compound  space group  expt.  method  bulk modulus [GPa]
Y2AgSe  Cmcm  -  DFT-r2SCAN  76
CuGeAsSe  R3m  -  DFT-r2SCAN  70
indium antimonate  I4_1md  -  DFT-r2SCAN  187
ZrRe4Ge2  P4_2/mnm  -  DFT-r2SCAN  260
AgBeGaTe3  Cc  -  r²SCAN+rVV10  53
Li18Cd11In2Sn9S39  P1  -  DFT-r2SCAN  37
spinel cobaltosic oxide  -  bulk modulus = 190.5 GPa (polycrystal, 295 K, resonant ultrasound spectroscopy)  r²SCAN+U  220
CuAu-ordered In0.5Ga0.5Sb  P-4m2  -  r²SCAN+rVV10  50
KSr2Ni5Ge5  P4/nmm  -  r²SCAN+rVV10  34
Li4HgSn3F18  R-3  -  r²SCAN+rVV10  62
ordered Al2CSe0.5S0.5  I-4  -  DFT-r2SCAN  115
CaFeTiSb2(PO4)6  R3  -  r²SCAN+U  68
CaTbFe2Si4  Pm  -  DFT-PBEsol  125
Bi7Cu8GeS16  Pm  -  DFT-r2SCAN  55
Ti6PtCd  Pm-3  -  DFT-r2SCAN  132
Li6Ca3MgP2N8  P1  -  DFT-r2SCAN  82
SrPbAl4O2(BO3)4  R-3  -  DFT-r2SCAN  105
Nb2Al2C  P6_3/mmc  -  DFT-r2SCAN  147
BaLa9Al2N8  P4mm  -  DFT-r2SCAN  68
Ni4In3SnO12  R3  -  DFT-r2SCAN  179
AcSi2  P6/mmm  -  r²SCAN+rVV10  76
radium telluride  Fm-3m  -  r²SCAN+rVV10  30
CsSc4Ir12Zn2Sn2  P4/mmm  -  DFT-r2SCAN  95
ordered Sr0.5Ca0.5ScSbS  I4/mmm  -  DFT-r2SCAN  60